* ZrHfO4 in P-4m2: GW (G0W0 from PBE) theoretical minimum direct band gap 5.930 eV
* TlRbSn2I6 in P4/mmm, on the lattice of CsRbSn2I6: PBE+D3(BJ) theoretical minimum direct band gap 0.188 eV
* tetragonal BaTiO3 in P4mm: HSE theoretical minimum direct band gap 3.738 eV; vs experiment: smallest direct gap = 3.05 eV (298 K, optical absorption)
* β-SnSe: LDA (VWN) theoretical minimum direct band gap 0.239 eV; vs experiment: SnSe (orthorhombic layered Pmcn, Pnma): smallest direct gap = 1.05 eV (300 K, polarised white-light reflection/transmission)
* CaK2H2Cl2 in P4/mmm: HSE06@PBE theoretical minimum direct band gap 4.822 eV
* GaCu2ScO4 in P-3m1, ε_biax = +3% in the (0001) plane, all other strains zero: GGA-PBEsol theoretical minimum direct band gap 1.173 eV
* ZnLaPO in P4/nmm: r²SCAN theoretical minimum direct band gap 0.925 eV; vs experiment: band gap = 1.5 eV (approximate)
* InBP2 in P-4m2: HSE theoretical minimum direct band gap 1.190 eV